| compound | space group | theory | volume [Å³/atom] | measured |
|---|---|---|---|---|
| Sr3Co2O6 | R-3c, rhombohedral | HSE06 | 13 | - |
| Nd3Pt8Ga3 | C2/m, monoclinic | r2SCAN | 19 | - |
| Sr5Al9 | R-3m, rhombohedral | r2SCAN | 25 | volume = 25.47 Å³/atom (diffraction) |
| CrOF | Pmn21, orthorhombic | r2SCAN+U+rVV10 | 10 | - |
| LiCu2P2 | I4/mmm, tetragonal | r2SCAN | 14 | volume = 14.43 Å³/atom (diffraction) |
| cobalt aluminum oxide spinel | - | r2SCAN+U | 10 | - |
| Mn2P5O15 | P2/c | r2SCAN+U | 12 | - |
| Zr4Fe4Ge7 | I4/mmm, tetragonal | r2SCAN | 16 | - |
| Al2VO5 | Cmcm | r2SCAN+U | 10 | - |
| NaLiZnTe2 | P2/m, monoclinic | r2SCAN+rVV10 | 26 | - |
| OsGa2 | Fddd | r2SCAN | 14 | - |
| PaUC2 | R-3m, rhombohedral | r2SCAN | 16 | - |
| NiSc3AlS7 | P63, hexagonal | r2SCAN | 20 | - |
| ordered Zr0.5Ti0.5C | R-3m, rhombohedral | r2SCAN | 12 | - |
| Zr3SnO8 | P-43m, cubic | r2SCAN | 11 | - |
| MgAl10O16 | C2/m, monoclinic | r2SCAN | 9 | - |
| Cs4SrSn3Se9 | R3, rhombohedral | r2SCAN+rVV10 | 35 | volume = 34.71 Å³/atom (293 K, diffraction) |
| ε-zinc(II) hydroxide | - | r2SCAN+rVV10 | 10 | volume = 10.72 Å³/atom (298 K, diffraction) |
| Li2CdO2 | P-3m1, trigonal | r2SCAN | 10 | - |
| grattarolaite (Fe3O3(PO4)) | R3m | r2SCAN+U | 12 | volume = 11.54 Å³/atom (diffraction) |
| Ba2NpMoO6 | C2/m, monoclinic | r2SCAN+U | 15 | - |
| Rb2SbF5 | Cmcm | r2SCAN | 19 | - |
| Na2NiSn3O8 | R3m, rhombohedral | HSE06 | 14 | - |
| Na2Pb3S4 | C2/m, monoclinic | r2SCAN+rVV10 | 27 | - |